MgFeO2 [P4/mmm]
functional: SOGGA
density of states within about 0.2 eV of the Fermi level: 0.568 states/eV per atom
mean Fermi velocity: 2.329 10⁵ m/s
spin polarisation near the Fermi level: -84.08 %
largest spin moment on one atom: 3.573 μB

ordered TiS0.5Se1.5 [Pm]
functional: DFT (PBEsol)
density of states within about 0.2 eV of the Fermi level: 0.275 states/eV per atom

Ti3Fe2Zn [P4/mmm], at 7.5 GPa
functional: HSEsol
density of states within about 0.2 eV of the Fermi level: 0.154 states/eV per atom

HgCu4 [I4/m], +2% uniaxial strain along [110]
functional: DFT (r2SCAN)
density of states within about 0.2 eV of the Fermi level: 0.274 states/eV per atom
energy relative to the unstrained cell: 1.208 meV/atom
uniaxial stress, positive in tension: 1.301 GPa

TiNb2Sn [Ama2]
functional: DFT (PBEsol)
density of states within about 0.2 eV of the Fermi level: 1.517 states/eV per atom

Zr2RhNiCu2Al2 [P-4m2]
functional: DFT (LDA)
density of states within about 0.2 eV of the Fermi level: 0.612 states/eV per atom

Mn3Pt [Pm-3m], +3% biaxial strain in the (110) plane
functional: DFT (r2SCAN)
density of states within about 0.2 eV of the Fermi level: 0.634 states/eV per atom
mean Fermi velocity: 3.852 10⁵ m/s
spin polarisation near the Fermi level: -40.92 %
largest spin moment on one atom: 3.704 μB
measured: Mn3Pt (Pm-3m): ordered moment = 3 μB (for Mn, give or take 0.3, at 77 K, by neutron diffraction, on a powder)

TaTiNi2Ge4 [P4mm], at 10 GPa
functional: SCAN
density of states within about 0.2 eV of the Fermi level: 0.420 states/eV per atom
spin polarisation near the Fermi level: -4.91 %
largest spin moment on one atom: 0.455 μB

ScRh3B2 [P6/mmm], +1.5% shear strain between [0001] and [1-100]
functional: MS-PBEl
density of states within about 0.2 eV of the Fermi level: 0.405 states/eV per atom
energy relative to the unstrained cell: 1.051 meV/atom
shear stress: 1.795 GPa

InScO2 [R-3m]
functional: DFT (r2SCAN)
density of states within about 0.2 eV of the Fermi level: 0.236 states/eV per atom
mean Fermi velocity: 3.750 10⁵ m/s

Mo2CGe [R3m], on the lattice of V2CGe
functional: DFT (PBEsol)
density of states within about 0.2 eV of the Fermi level: 0.522 states/eV per atom
mean Fermi velocity: 5.098 10⁵ m/s
Drude plasma energy (mean over directions): 6.110 eV
Drude plasma energy (in the basal plane): 6.351 eV
Drude plasma energy (along c): 5.597 eV
resistivity times mean free path, ρλ (mean over directions): 7.946 10⁻¹⁶ Ω m²

MgYIr2Ga2 [P-3m1], +2% biaxial strain in the (0001) plane
functional: hybrid DFT (HSE06)
density of states within about 0.2 eV of the Fermi level: 0.186 states/eV per atom
energy relative to the unstrained cell: 12.94 meV/atom
mean in-plane stress, positive in tension: 5.306 GPa

Zr3STe5 [P3m1]
functional: vdW-DF
density of states within about 0.2 eV of the Fermi level: 0.239 states/eV per atom

NiAs-type TiAs [P63/mmc]
functional: DFT (r2SCAN)
density of states within about 0.2 eV of the Fermi level: 0.754 states/eV per atom
mean Fermi velocity: 3.147 10⁵ m/s
Drude plasma energy (mean over directions): 3.488 eV
Drude plasma energy (in the basal plane): 2.955 eV
Drude plasma energy (along c): 4.363 eV
resistivity times mean free path, ρλ (mean over directions): 13.45 10⁻¹⁶ Ω m²

La2Zr3Zn2 [R3m]
functional: DFT (r2SCAN)
density of states within about 0.2 eV of the Fermi level: 0.727 states/eV per atom

Pd3Al [Pm-3m], on the lattice of Pd3In
functional: hybrid DFT (HSE06)
density of states within about 0.2 eV of the Fermi level: 0.575 states/eV per atom
mean Fermi velocity: 4.413 10⁵ m/s

TiIrCu [Cmcm], on the lattice of ZrIrCu
functional: r2SCAN+D3(BJ)-ATM
density of states within about 0.2 eV of the Fermi level: 0.736 states/eV per atom

MgFeNi2C [P4/mmm], -1.5% uniaxial strain along [100], other dimensions held
functional: DFT (LDA)
density of states within about 0.2 eV of the Fermi level: 0.580 states/eV per atom
largest spin moment on one atom: 0.000 μB

RhGe2 [Fm-3m]
functional: WC
density of states within about 0.2 eV of the Fermi level: 0.411 states/eV per atom
mean Fermi velocity: 7.238 10⁵ m/s

ZrPt8 [I4/mmm]
functional: r2SCAN-L
density of states within about 0.2 eV of the Fermi level: 0.961 states/eV per atom

Ga3B2P3Sb2 [R3m], -0.5% biaxial strain in the (0001) plane
functional: DFT (PBEsol)
density of states within about 0.2 eV of the Fermi level: 0.124 states/eV per atom
energy relative to the unstrained cell: 0.462 meV/atom
mean in-plane stress, positive in tension: -0.828 GPa

Ru3AgNi2 [P3m1]
functional: PBEsol+SOC
density of states within about 0.2 eV of the Fermi level: 1.097 states/eV per atom
largest spin moment on one atom: 0.369 μB
largest orbital moment on one atom, in size: 0.047 μB

FeCoB2 [Imm2]
functional: hybrid DFT (HSE06)
remark: doubtful: a missing or small moment may come from starting with too little spin, or none
density of states within about 0.2 eV of the Fermi level: 0.186 states/eV per atom
mean Fermi velocity: 5.224 10⁵ m/s

YNi4Ge [Cmmm]
functional: hybrid DFT (HSE06)
density of states within about 0.2 eV of the Fermi level: 0.429 states/eV per atom
shear modulus (Hill average): 69.25 GPa
Young's modulus (Hill average): 180.7 GPa
Poisson's ratio (Hill average): 0.305
longitudinal speed of sound in a polycrystal: 5.562 km/s
transverse speed of sound in a polycrystal: 2.948 km/s